YScO3 (Pnma) by DSH → theoretical lowest direct band-gap energy E_dir 7.843 eV
Lu3 O4 Sc1 Se3 (Amm2), in the unit cell of Lu3ScS3O4 by HSE06 (remark: doubtful: the k-mesh, or the interpolation on it, may be too coarse) → theoretical lowest direct band-gap energy E_dir 1.693 eV
Al1 I6 K2 Tl1 (R3), in the unit cell of K2ScTlI6 by r²SCAN → theoretical lowest direct band-gap energy E_dir 2.514 eV
Ag1 S2 Y1 (P2/m) by GGA-PBEsol → theoretical lowest direct band-gap energy E_dir 1.957 eV
diamond (carbon) by DD-r²SCANH → theoretical lowest direct band-gap energy E_dir 7.241 eV [lab value: smallest direct gap = 7.3 eV (diamond)]
Cd1 S4 Sr3 (Pm-3m) by mBEEF → theoretical lowest direct band-gap energy E_dir 0.496 eV
wurtzite boron phosphide, -1.6% axial strain in the [0001] direction by HSE06 → theoretical lowest direct band-gap energy E_dir 3.557 eV [lab value: BP (F-43m): smallest direct gap = 4.25 eV (film, photo- and electroreflectance)]
ordered In0.25Ga0.75N (Pmm2), under an applied pressure of 8 GPa by HSE06 → theoretical lowest direct band-gap energy E_dir 2.284 eV [lab value: In0.25Ga0.75N (alloy, P63mc): band gap = 2.55 eV (film, 105 nm, 295 K, optical transmission)]